Computed values

With DFT (r2SCAN), we obtain for B1 lanthanum monotelluride an electronic density of states near the Fermi level (within about 0.2 eV) of 0.669 states/eV per atom and a ⟨v_F⟩ of 6.770 10⁵ m/s.
With DFT (LDA), we obtain for an ultrathin sheet of Sb6Se2Te7 [#12] (layer count 1) an electron affinity (EA) of 4.7 eV.
With MACE-MPA-0 (machine-learned potential), we obtain for Zr3Ti3V2C4N4 [P2/m] a VRH shear modulus G of 149.8 GPa, an E_Hill of 376.7 GPa, a highest zone-center phonon frequency of the computed cell of 679.9 1/cm and a ΔE_mix vs. R-3m Ti3VC2N2 and R-3m Zr3VC2N2 of 41.90 meV per atom.
Calculations on a (100)-oriented GaAl4As5 surface [#44] (d_slab = 6.0 Å) with PBE+D3 (remark: doubtful: the cell isn't fully relaxed) yield a γ_surf of 0.9 J/m².
With optB88-vdW, we obtain for the P_Se defect (next to 3 W) in NbWSe4 [#187] (dopant: P, 6.25%) an electronic density of states near the Fermi level (within about 0.4 eV) of 0.504 states/eV per atom.
Calculations on iron(II) sulfide (FeS) [#129] with PBE+D3(BJ) yield a volume of 16 Å³/atom. When FeS (P4/nmm) is measured, the volume is 16.98 Å³/atom (diffraction).
With DFT (LDA), we obtain for an ultrathin sheet of PdWO4 [#65] (2-layer) (remark: doubtful) a WF of 6.8 eV.
With DFT-PBE, we obtain for Hf5ZrNi3Pt3Ge6 [#25] (remark: doubtful: it includes the strain energy of another functional's geometry) a ΔE_mix vs. P-4m2 Zr2NiPtGe2 and P-4m2 Hf2NiPtGe2 of -3.807 meV per atom.
With DFT-PBEsol, we obtain for rock-salt magnesium oxide a volume of 9 Å³/atom. Experiment gives it a volume of 9.35 Å³/atom (300 K, diffraction).
With DFT-PBEsol, we obtain for CoNi4Al3Si2 [Amm2] a volume of 11 Å³/atom.
Calculations on MgIn2Sn [#65] with revPBE+D3 (remark: doubtful: it includes the strain energy of another functional's geometry) yield a formation energy per atom of -0.1 eV atom⁻¹.
Calculations on Cd4ZnTe5 [#160] with DFT (r2SCAN) yield a lattice parameter a of 4.571 angstrom, a length of lattice vector c of 56.22 angstrom, a mass density of 5.648 g/cc, a mean nearest-neighbor separation of 2.780 angstrom and a shortest interatomic distance of 2.648 angstrom.
Calculations on a (11-20)-oriented HfZrCN surface [#160] (d_slab = 4.9 Å) with SevenNet-0 (machine-learned potential) yield a γ_surf of 2.8 J/m².
Calculations on a neutral Nb-on-Ta antisite in Ag2TaNbO6 [R-3] (40-atom cell) with DFT-PBEsol yield an average nearest-neighbor outward relaxation at the defect site of -0.002 angstrom and a greatest distance moved by any host atom of 0.006 angstrom.
Calculations on the V_As^{0} defect (site 3 of 6) in InGaAs2 [#1] (24-atom supercell, referenced to the pure elements) with DFT (LDA) (remark: doubtful: it includes the strain energy of another functional's geometry) yield a formation enthalpy of 2.6 eV.
Calculations on the V_C^{0} defect (next to 1 Nb and 5 Ta) in TiTa3Nb2C3 [#8] (27-atom supercell) with DFT (LDA) yield an electronic density of states near the Fermi level (within about 0.4 eV) of 0.562 states/eV per atom.